DFT results

Formula & Space group & System & Functional & Remark & Calculated band gap Eg [eV] & observed \\
\hline
Ge1 Ti2 Zn1 & I4/mmm, No. 139 & - & r2SCAN meta-GGA & - & 0.0 & - \\
WC-type MoN & P-6m2, No. 187 & shear strain of +0.75% between the [1-100] and [11-20] directions & HSE06 hybrid DFT & - & 0.0 & unstrained MoN (hexagonal, ordered, P63mc): band gap 0 eV (a metal, no gap) \\
Cs2MgCl4 & I4/mmm & on the lattice of Cs2CdCl4 & HSE06 hybrid DFT & - & 5.9 & - \\
Cd1 Hg3 Te4 & R3m, No. 160 & - & HISS & - & 0.5 & - \\
ZrNiCuAl & F-43m & - & DFT-LDA & - & 0.0 & - \\
TiBC & P63/mmc & on the lattice of ScBC & r2SCAN+D3(BJ)-ATM & - & 0.0 & - \\
L21 TaFe₂Al & - & (110)-plane biaxial strain: +1.6% & PBEsol+DMFT & - & 0.0 & - \\
Ag3 C6 Li1 Na2 & R32, No. 155 & uniaxial [11-20] strain of +1.5% & r2SCAN+D3(BJ)-ATM & - & 2.2 & - \\
As1 Ba1 I1 Sr1 & R3m, No. 160 & (11-20)-plane biaxial strain: +1.6% & HSE06 hybrid DFT & - & 2.1 & - \\
B1 Mg3 N3 & P6₃/mmc, No. 194 & (10-10)-plane biaxial strain: +1.6% & HSEsol & - & 2.4 & - \\
Co1 O6 Pb1 Ru1 & P312, No. 149 & - & HSE06 hybrid DFT & doubtful & 1.1 & - \\
O2 Te1 Y2 & I4/mmm, No. 139 & uniaxial [100] strain of -0.8% & GLLB-SC & - & 2.2 & - \\
Cu1 N1 Zr2 & R3m, No. 160 & - & r2SCAN meta-GGA & - & 0.0 & - \\
C1 Si1 Ta4 & P2/m, No. 10 & - & HSE06 hybrid DFT & - & 0.0 & - \\
Si4GeSn3 & Cmm2 & - & DFT-LDA & - & 0.0 & - \\
Cl3 H1 Hg1 & P-1, No. 2 & - & rVV10 & - & 2.5 & - \\
Hf1 Te2 & P6₃mc, No. 186 & at p = 4.5 GPa & HSE06+D3(BJ) & - & 0.0 & - \\
Au1 H5 Rb2 & I4mm, No. 107 & (001)-plane biaxial strain: +2.4% & HSE06 hybrid DFT & - & 2.6 & - \\
As1 B4 N3 & P3m1, No. 156 & - & SCAN & - & 0.0 & - \\
BaAu2PbTe4 & I222 & - & rev-vdW-DF2 & - & 0.0 & - \\
LiCu3TiTe4 & P-43m & +3% biaxial strain in the (111) plane & rSCAN & - & 1.2 & unstrained LiCu3TiTe4 (P-43m): band gap 1.34 eV (powder, diffuse reflectance) \\
CsRbGeBr4 & I4mm & +2% biaxial strain in the (110) plane, other dimensions held & HSEsol & - & 1.8 & - \\
Al2 P1 Sb1 & P3m1, No. 156 & - & r2SCAN meta-GGA & - & 0.7 & - \\
Cu1 Ge3 La3 & Imm2, No. 44 & (001)-plane biaxial strain: -3% & BLYP & - & 0.0 & - \\
ZnBr3 & C2 & - & WC & - & 2.3 & - \\
spinel Zn₂SnO₄ & - & - & r2SCAN meta-GGA & - & 1.1 & - \\
B4AsP3 & Cm & - & HSE06 hybrid DFT & - & 1.7 & - \\
F6 In2 Mn1 Zn1 & Fm-3m, No. 225 & - & OFR2 & - & 1.9 & - \\
Hf1 S8 Sn2 Zr1 & Cm, No. 8 & - & HISS & - & 2.3 & - \\
Nb2Rh2BiSb & P-4m2 & - & HSE06 hybrid DFT & - & 0.0 & - \\
Cu1 Ge1 Si1 Ta1 & P4/nmm, No. 129 & - & MS-B86bl & - & 0.0 & - \\
Al4 Ni1 Pt1 Rh2 & R-3m, No. 166 & shear strain of +3% between the [1-100] and [0001] directions & HSEsol & - & 0.0 & - \\